Computed values

| formula | space group | case | theory | remark | largest spin moment on one atom [μB] | expt. |
|---|---|---|---|---|---|---|
| ilmenite-type SnMnO3 | - | under 2.5 GPa pressure | PBEsol+U | - | 4.585 | - |
| cubic Pb2TiMoO6 | Fm-3m | - | optB88-vdW | doubtful | 0.316 | - |
| hexagonal MnMoN2 | P-6m2 | under 12 GPa pressure | HSEsol | - | 2.917 | - |
| orthorhombic Ni3Sb2O7 | Cmc2_1 | - | r²SCAN | - | 1.650 | - |
| tetragonal CaMnSb2 | P4/nmm | - | GGA-PBE | - | 3.620 | - |
| monoclinic Li2Mn9O19 | C2/m | - | r²SCAN | - | 3.030 | - |
| spinel CdCr2S4 | - | (001) biaxial strain, ε = -1% | GGA-PBEsol | - | 2.906 | unstrained CdCr2S4 (normal cubic spinel, Fd-3m): ordered moment = 3 μB (single crystal, for Cr, 2 K, SQUID magnetometry) |
| monoclinic VFeP2S6 | C2 | under 2 GPa pressure | rVV10 | - | 2.903 | - |